crystal  symmetry  lab value  theory  remark  heat of formation [eV atom⁻¹]
InAlCl6  C2, no. 5  -  vdW-DF-cx  -  -1.59
HfNb2  P-62m, no. 189  -  LDA  doubtful: it includes the strain energy of another functional's geometry  0.29
CsRbS  P63/mmc  -  LDA  -  -1.14
GaP  P4_2/mnm, no. 136  GaP (F-43m): formation enthalpy = -103 kJ/mol, or -0.535 eV per atom (from red phosphorus, at 298 K, by solution calorimetry in liquid tin)  PBEsol  -  -0.32
TiCoAl2  P4/mmm  -  r²SCAN  -  -0.48
AlZr  P4/nmm, no. 129  AlZr (Cmcm): formation enthalpy = -106 kJ/mol, or -0.5493 eV/atom (Knudsen effusion)  vdW-DF-cx  doubtful: it includes the strain energy of another functional's geometry  -0.23
Sr2AlTaO6  P4/mmm, no. 123  -  HSE06  doubtful: it includes the strain energy of another functional's geometry  -3.16
InCdGaF6  P312, no. 149  -  LDA  doubtful: it includes the strain energy of another functional's geometry  -2.38
In4GaP5  R3m, no. 160  -  revTPSS  doubtful: it includes the strain energy of another functional's geometry  -0.18
MgCdSi2Sb2P2  C2, no. 5  -  PET-OMat-S (machine-learned potential)  -  -0.10
Na3LaAc2Te6  C2/m, no. 12  -  PET-OMat-S (machine-learned potential)  -  -1.41
Ag2Cu3Ge  R-3m, no. 166  -  SG4  -  -0.03
PdCu5  P-62m  -  HSE06  -  -0.09
Zn3HgW2O8  P1  -  HSE06  -  -1.59
Rb2KTcO4  I-4, no. 82  -  PBEsol  -  -1.57
AuCdAlS3  Cm, no. 8  -  r²SCAN+SOC  -  -0.74